Crystal & Space group & System & Method & Result & experiment \\
\hline
AlN & No. 178 & - & r2SCAN & density 2.11 g/cm³; energy above competing phases 746 meV/atom; cohesive energy 5.08 eV/atom & AlN (P63mc): density 3.3 g/cm³ (ceramic, AlN > 97%), cohesive energy 5.76 eV per atom (heats of formation) \\
ZnTcO3 & Pca21 & - & harmonic phonons (r2SCAN, with PBEsol+U's Born charges) & lowest optical phonon at Γ (negative if imaginary) by r2SCAN 56 cm⁻¹; highest phonon at Γ without the LO shift by r2SCAN 725 cm⁻¹; lowest phonon among the waves that double the cell (negative if imaginary) by r2SCAN 31 cm⁻¹; most imaginary phonon (negative, or 0 if there is none) by r2SCAN 0 cm⁻¹; top of the phonon spectrum by r2SCAN 725 cm⁻¹; mean phonon frequency by r2SCAN 349 cm⁻¹ & - \\
spinel Na$_2$WO$_4$ & - & - & r2SCAN+rVV10 & density 5.29 g/cm³; energy above competing phases -73 meV/atom; cohesive energy 5.51 eV/atom & - \\
ordered Mg$_{0.2}$Hg$_{0.8}$Se & No. 119 & - & r2SCAN+rVV10 & net moment 0.00 μB per atom & - \\
BeAl$_2$SiN$_4$ & No. 82 & - & r2SCAN & density 3.26 g/cm³; energy above competing phases 39 meV/atom; cohesive energy 5.83 eV/atom & - \\
RbGe$_3$As$_3$ & No. 62 & - & r2SCAN & volume 28.6 Å³ per atom & - \\
Ni$_5$Ag$_7$Zn$_2$Al$_2$Ge$_2$ & No. 123 & - & r2SCAN & volume 14.1 Å³ per atom & - \\
Li7Nb8O24 & P1 & - & r2SCAN & energy of formation -2.73 eV per atom & - \\
AgHg$_3$Ti$_3$NbO$_{12}$ & No. 148 & - & HSE06 & theoretical least direct gap 3.35 eV & - \\
BaSrTi2O6 & R3m & - & r2SCAN+rVV10 & change of the mean refractive index with pressure 12.09 10⁻³ per GPa; largest stress-optic coefficient 73.43 per TPa; largest acousto-optic figure of merit for longitudinal sound 27.27 10⁻¹⁵ s³/kg; largest Brillouin figure n⁷p²/ρv 1407 10⁻⁹ m² s/kg & - \\
YbRuSi$_3$ & No. 107 & - & r2SCAN & net moment 0.00 μB per atom & - \\
MoNS & No. 166 & - & DD-r2SCANH with spin-orbit coupling & theoretical band gap 1.97 eV & - \\
K$_5$O & No. 63 & - & r2SCAN & density 1.14 g/cm³; cohesive energy 1.76 eV/atom; states at Fermi level 0.442 per eV per atom & - \\
CuGeAsTe & No. 14 & - & r2SCAN+rVV10 & bulk modulus 31 GPa & - \\
Ru$_3$Sn$_4$Sb$_3$(111) & No. 229 & - & r2SCAN & work function 4.33 eV & - \\
PbMg$_2$O$_4$ & No. 91 & temperature: 300, mass of: Pb, mass: 72.6 & Boltzmann equation in PET-MAD, on a structure that the potential relaxed and DFT didn't, with Pb's mass set to 72.6 & mean lattice thermal conductivity at 300 K by the Boltzmann equation in a learned potential, with one element's mass changed 13.76 W/(m K); lattice thermal conductivity in its best direction at 300 K by the Boltzmann equation in a learned potential, with one element's mass changed 14.38 W/(m K); lattice thermal conductivity in its worst direction at 300 K by the Boltzmann equation in a learned potential, with one element's mass changed 13.45 W/(m K); ratio of the best direction's lattice thermal conductivity to the worst's at 300 K by the Boltzmann equation in a learned potential, with one element's mass changed 1.07; mean lattice thermal conductivity with one isotope of each element at 300 K by the Boltzmann equation in a learned potential, with one element's mass changed 13.85 W/(m K); mean width of the phonons, as a share of their frequency, at 300 K by the Boltzmann equation in a learned potential, with one element's mass changed 1.02 % & - \\
K$_4$Ba$_3$Bi$_7$O$_{21}$ & No. 146 & - & r2SCAN+rVV10 & contrast of the reflectance between polarisations at 555 nm 0 points & - \\
gamma-GaSe & - & - & HSE06+D3 & volume 23.7 Å³ per atom & GaSe (P63/mmc): volume 24.13 Å³/atom (diffraction) \\
AuGa2 & Fm-3m & - & r2SCAN & root-mean-square Fermi velocity 12.39 10⁵ m/s; plasma frequency along a 7.81 eV; plasma frequency along b 7.81 eV; plasma frequency along c 7.81 eV & - \\
ZnGa7 & Pm & - & r2SCAN & net moment 0.00 μB per atom & - \\
lithium aluminum selenide & I-42d, No. 122 & - & r2SCAN+rVV10 & energy of formation -1.25 eV per atom & - \\
KAcS$_2$ & No. 123 & - & r2SCAN+rVV10 & volume 26.6 Å³ per atom & - \\
MgNb$_2$O$_4$ & No. 164 & - & r2SCAN+rVV10 & volume 10.9 Å³ per atom & - \\
Ba$_{10}$Mg$_2$Al$_2$OsTa$_2$W$_3$O$_{30}$ & No. 71 & - & r2SCAN+U & shear modulus 92 GPa; Young's modulus 231 GPa & - \\
Cs$_4$FeRuO$_6$ & No. 13 & - & r2SCAN+U & energy of formation -1.57 eV per atom & - \\
HfZrN$_2$ & No. 166 & spin-orbit: if heavy & Eliashberg theory (on r2SCAN's linear response, with PBEsol's spin-orbit correction) & superconducting temperature by isotropic Eliashberg theory in r2SCAN, with any correction for spin-orbit coupling 12.7 K; superconducting temperature by anisotropic Eliashberg theory in r2SCAN, with any correction for spin-orbit coupling 13.5 K; electron-phonon coupling λ 0.87; logarithmic mean energy of the phonons that couple in r2SCAN, with any correction for spin-orbit coupling 25.8 meV; Sommerfeld coefficient γ in r2SCAN, with any correction for spin-orbit coupling 5.48 mJ/(mol K²); London penetration depth without defects in r2SCAN, with any correction for spin-orbit coupling 35 nm & - \\
Ba$_6$Hf$_5$TiO$_{18}$ & No. 12 & - & r2SCAN & density 7.97 g/cm³; energy above competing phases 5 meV/atom; cohesive energy 6.94 eV/atom & - \\
PtSbTe$_3$ & No. 160 & - & a learned potential, on a structure that the potential relaxed and DFT didn't & volume by a learned potential, on a structure that it relaxed and DFT didn't 26.47 Å³ per atom; formation energy by a learned potential, on a structure that it relaxed and DFT didn't -0.191 eV per atom; energy above rivals by a learned potential, on a structure that it relaxed and DFT didn't 118 meV per atom & - \\
Ni2In-type MnCoSi & No. 194 & - & r2SCAN & volume 11.6 Å³ per atom & MnCoSi (Pnma): volume 12.34 Å³/atom (diffraction) \\
perovskite CdSnO$_3$ & - & - & r2SCAN & electronic permittivity by r2SCAN 4.59 & - \\
Na$_5$SrNbP$_4$ & No. 36 & - & HSE06 & theoretical least direct gap 2.18 eV; density 2.52 g/cm³; energy above competing phases -1 meV/atom & - \\
AgThNTe & P4/nmm & gap: HSE06, wavelength: 795, thickness: 500 & r2SCAN with independent particles and HSE06's gap & spread of the onset of absorption between polarisations 0.72 eV; absorption coefficient at 795 nm 0.00 per μm; limiting solar efficiency of a film 500 nm thick 19.6 %; electronic permittivity by independent particles 9.14 & - \\